Computed values

With r2SCAN+D3(BJ), we obtain for SrSb2O4 in C2/m a formation enthalpy of -2.04 eV atom⁻¹.
Calculations on the Sc-Ni-Al compound Sc$_{3}$NiAl$_{5}$ in P-62m, #189 with r2SCAN-L yield a density of states within about 0.2 eV of the Fermi energy of 0.340 states/eV per atom.
As measured, S (Fddd) at ambient pressure has a volume of 25.78 Å³/atom (diffraction). Calculations on S in Cmme, #67 (at 1.5 gigapascals) with PET-OMat-S+D3(BJ) (machine-learned potential) (remark: doubtful: it relaxed to a cell whose proportions differ from the given one's by over 8%) yield a mean atomic volume of 20.9 Å3/atom.
Calculations on magnesium tin fluoride (MgSnF$_{6}$) in P312, #149 with GGA-PBEsol yield a bulk modulus K of 46 GPa.